With HSE06 hybrid DFT, we obtain for orthorhombic Ca2Y2AgAuTe6 (space group Amm2) a calculated E_gap of 1.32 eV. Calculations on cubic K3NbSe4 (space group I-43m) with PBEsol+DMFT yield a highest long-lived on-site d-electron moment in the paramagnetic (PM) phase of 0.068 Bohr magnetons and a max. instantaneous d moment of 1.662 Bohr magnetons. Calculations on Sc2B2O4SeS (space group Cm) with SevenNet-0 (machine-learned potential) yield a lowest ω_opt(Γ) (< 0 if imaginary) of 83.39 cm-1. With PET-MAD-S 1.6 (machine-learned potential), we obtain for trigonal Na3H2F (space group P-3m1) a G_VRH of 25.12 GPa, a polycrystalline Young's modulus (Hill) of 57.99 GPa, a second-order elastic constant C11 of 61.64 GPa, a second-order elastic constant C12 of 10.42 GPa, a second-order elastic constant C13 of 11.74 GPa and a second-order elastic constant C33 of 60.46 GPa. With vdW-DF-cx, we obtain for rhombohedral K4ZnSb2 (space group R-3m) ((10-10) biaxial strain, ε = -2%) a volume of 40.9 A^3/atom. Calculations on tetragonal InGa3P2Sb2 (space group P-4m2) ((001) biaxial strain, ε = -2%) with r2SCANh yield a calculated E_gap of 0.87 eV. Calculations on monoclinic MoRu2 (space group C2/c) with r2SCAN+rVV10 yield a volume of 14.1 A^3/atom. With r2SCAN meta-GGA, we obtain for SrNiGe2 (space group R-3m) a bulk resistivity at room temperature of 18.1 uOhm cm. With DFT (PBEsol), we obtain for orthorhombic Zn2Cd3SSe4 (space group Imm2) (+1.5% biaxial (001) strain at constant perpendicular cell length) a strain energy Es of 4.221 meV/atom and an average in-plane stress (σxx + σyy)/2 (tensile > 0) of 1.747 GPa. Calculations on TaZrCN (space group P63mc) with AM05 yield a density of electronic states g(E) within roughly 0.2 eV on either side of the Fermi level of 0.255 states/eV per atom. With r2SCAN meta-GGA, we obtain for cubic Cs2LiScCl6 (space group Fm-3m) a volume of 27.1 A^3/atom. As measured, Cs2LiScCl6 (R-3m) has a volume of 27.66 Å³/atom (diffraction). With r2SCAN meta-GGA, we obtain for rhombohedral MnCo4Ga3 (space group R-3m) (-3.6% biaxial (0001) strain at constant perpendicular cell length) a lowest ω_opt(Γ) (< 0 if imaginary) of 158.7 cm-1.